{"compound": "anti-Ruddlesden-Popper Ca4P2O", "system": "(110) biaxial strain, ε = +0.75%", "method": "HSE06@PBE", "calculated smallest direct gap [eV]": 2.440}
{"compound": "Cd7HgS8", "space_group": "Cm", "system": "(010) biaxial strain, ε = -2%", "method": "LDA", "calculated smallest direct gap [eV]": 0.927}
{"compound": "Sn2GeTe3", "space_group": "P-3m1", "method": "r2SCAN", "calculated smallest direct gap [eV]": 0.227}
{"compound": "GeBi2Sb2Se7", "space_group": "P3m1", "method": "rev-vdW-DF2", "remark": "doubtful: the gap is so narrow that the bands may be crossed or inverted", "calculated smallest direct gap [eV]": 0.075}
{"compound": "mercury thiogallate", "space_group": "I-4", "system": "same cell size and shape as HgGa2Se4", "method": "HSE06@PBE", "calculated smallest direct gap [eV]": 1.999, "experiment": "HgGa2S4 (I-4): band gap 3.0 eV (extrapolated to 0 K, by photoluminescence excitation, on a single crystal)"}
{"compound": "GeSiO4", "space_group": "P21", "system": "at 4 GPa", "method": "HSE06@PBE", "calculated smallest direct gap [eV]": 6.558}
{"compound": "β-Si3N4", "space_group": "P63/m", "system": "+4.5% uniaxial strain along [11-20]", "method": "HSE06", "calculated smallest direct gap [eV]": 5.725, "experiment": "unstrained Si3N4 (Fd-3m): band gap 5.05 eV"}
{"compound": "CuGaW2O8", "space_group": "C2/c", "method": "PBE0", "calculated smallest direct gap [eV]": 2.618}
{"compound": "CaYScTe2Se2", "space_group": "P2/m", "method": "PBEsol", "calculated smallest direct gap [eV]": 0.496}
{"compound": "YLuTa2O8", "space_group": "C2", "system": "(001) biaxial strain, ε = +1.2%", "method": "HSE06@PBE", "calculated smallest direct gap [eV]": 6.244}
{"compound": "strontium hafnate", "space_group": "R3m", "system": "at a pressure of 10 GPa", "method": "GW (G0W0 from PBE)", "calculated smallest direct gap [eV]": 5.934, "experiment": "SrHfO3 (Pnma): band gap 6.1 eV (film, spectroscopic ellipsometry)"}
{"compound": "La2SSe2", "space_group": "P-6m2", "system": "-1.5% biaxial strain in the (10-10) plane, other dimensions held", "method": "PBE", "calculated smallest direct gap [eV]": 1.559}
{"compound": "Ga2AlN3", "space_group": "P-3m1", "system": "at 3 GPa", "method": "LDA", "calculated smallest direct gap [eV]": 2.367, "experiment": "Ga2AlN3 (alloy, P63mc): band gap 4.09 eV (film, photoluminescence peak)"}
{"compound": "Cd2WMoO8", "space_group": "P2", "system": "-2.4% [001] uniaxial strain", "method": "PBE", "calculated smallest direct gap [eV]": 2.587}
{"compound": "Ga4Se3S", "space_group": "Pm", "method": "PBE0@PBE", "calculated smallest direct gap [eV]": 2.423}
{"compound": "ZrSiC2", "space_group": "P3m1", "method": "PBEsol+SOC", "calculated smallest direct gap [eV]": 1.157}
{"compound": "LaScAl2O6", "space_group": "P-3m1", "method": "revPBE", "calculated smallest direct gap [eV]": 3.898}
{"compound": "ZnSnBr6", "system": "atomically thin sheet", "method": "HSE06", "calculated smallest direct gap [eV]": 3.231}
{"compound": "magnesium metastannate", "space_group": "C2/m", "method": "PBE0", "calculated smallest direct gap [eV]": 4.439}
{"compound": "Zn2SeTe", "space_group": "P3m1", "method": "LDA", "calculated smallest direct gap [eV]": 0.483, "experiment": "ZnSe0.5Te0.5 (alloy, F-43m): band gap 2.3 eV"}
{"compound": "tantalum(V) oxide", "space_group": "Pmm2", "system": "at a pressure of 20 GPa", "method": "LDA", "calculated smallest direct gap [eV]": 2.624, "experiment": "Ta2O5 (Amm2) at ambient pressure: band gap 4.0 eV (powder, diffuse reflectance)"}
{"compound": "W2SeTe3", "space_group": "P-3m1", "method": "LDA", "calculated smallest direct gap [eV]": 0.682}
{"compound": "LiH", "space_group": "Fm-3m", "system": "+2% biaxial strain in the (001) plane, other dimensions held", "method": "mBJ", "calculated smallest direct gap [eV]": 4.743}
{"compound": "CsKMgSe2", "space_group": "P-4m2", "method": "GW (G0W0 from LDA)", "calculated smallest direct gap [eV]": 2.888}